[HSE] Sn3NiN (space group Cmcm, no. 63): volume = 17.2 Å³/atom
[r²SCAN+rVV10] TiV3C4 (space group Pmm2, no. 25): volume = 11.7 Å³/atom
[vdW-DF-cx] Mg3Cd2Se5 (space group I-4m2, no. 119): volume = 27.3 Å³/atom
[HSE] NiSn (space group P63/mmc): volume = 16.9 Å³/atom [measured: volume = 18.18 Å³/atom (diffraction)]
[r²SCAN] CoSi (space group Pnma): volume = 11.4 Å³/atom
[SOGGA] β1-Mg3Nd: volume = 24.9 Å³/atom [measured: volume = 25.23 Å³/atom (diffraction)]
[r²SCAN+D3(BJ)-ATM] TlInCl2F4 (space group C2/m, no. 12): volume = 17.7 Å³/atom
[DFT-LDA] SiCl4 (space group I-42m, no. 121): volume = 24.8 Å³/atom
[PET-OMat-S (machine-learned potential)] Co6In2CN (space group Fm-3m, no. 225): volume = 11.3 Å³/atom
[r²SCAN] Ba4SeTe3 (space group Pmmm, no. 47), biaxially strained by -0.8% in the (001) plane: volume = 41.8 Å³/atom
[r²SCAN] Zn4SSe2Te (space group I-42m), -3% uniaxial strain along [001]: volume = 23.0 Å³/atom
[PET-OMAD-S (machine-learned potential)] Ba2CaS3 (space group P-3m1, no. 164): volume = 28.5 Å³/atom
[DFT-LDA] CsSnBr3 (space group I4/mcm): volume = 35.8 Å³/atom
[EAM (force field)] W2Ni (space group I4/mcm, no. 140): volume = 14.3 Å³/atom
[GGA-PBEsol] YCuIn3 (space group Fmm2): volume = 22.0 Å³/atom
[HISS] VCrIr3Mn3 (space group P-6m2, no. 187), uniaxial strain ε = +1% along [11-20] (remark: doubtful: the cells may differ in a second way, such as a distortion that only some of them made, so their differences needn't come from the stated change): volume = 12.4 Å³/atom
[GGA-PBEsol] LaNi2PC (space group Cmcm, no. 63): volume = 13.7 Å³/atom
[HISS+SOC] CaAl2SeTe3 (space group P1): volume = 32.7 Å³/atom
[PET-OMat-S (machine-learned potential)] ZrCoAs (space group F-43m, no. 216), biaxially strained by +2.4% in the (001) plane: volume = 17.1 Å³/atom
[r²SCAN] Ga3Al2As4Sb (space group Imm2, no. 44): volume = 24.0 Å³/atom
[r²SCAN+D3(BJ)] K2Ba2AsP (space group P-4m2, no. 115): volume = 37.7 Å³/atom
[DFT-LDA] TiAuIn (space group P6_3/mmc, no. 194): volume = 17.6 Å³/atom
[r²SCAN+D3(BJ)] GaSCl (space group P21/m): volume = 24.1 Å³/atom
[r²SCAN+SOC] YRhAuAg (space group Pmmm): volume = 18.1 Å³/atom
[GGA-PBEsol] CaGeAs2O8 (space group C2/m, no. 12): volume = 12.4 Å³/atom
[r²SCAN] LiAlSn2O6 (space group R3, no. 146): volume = 10.6 Å³/atom
[SevenNet-l3i5+D3(BJ) (machine-learned potential)] CsAgO2 (space group Pmmm, no. 47): volume = 19.9 Å³/atom
[PET-MAD-S 1.6 (machine-learned potential)] TaVMoRu (space group P4mm, no. 99), biaxially strained by +0.5% in the (100) plane: volume = 15.2 Å³/atom
[r²SCAN] MgRhCu2 (space group I4/mmm, no. 139): volume = 13.4 Å³/atom
[r²SCAN+SOC] Y2NS (space group R3m, no. 160): volume = 17.9 Å³/atom
[GGA-PBEsol] Sn3Pb3Si2 (space group P3m1, no. 156), biaxially strained by +0.5% in the (0001) plane: volume = 33.0 Å³/atom
[GGA-PBEsol] SnSiGe2 (space group Pm, no. 6), uniaxial strain ε = +2% along [010]: volume = 25.1 Å³/atom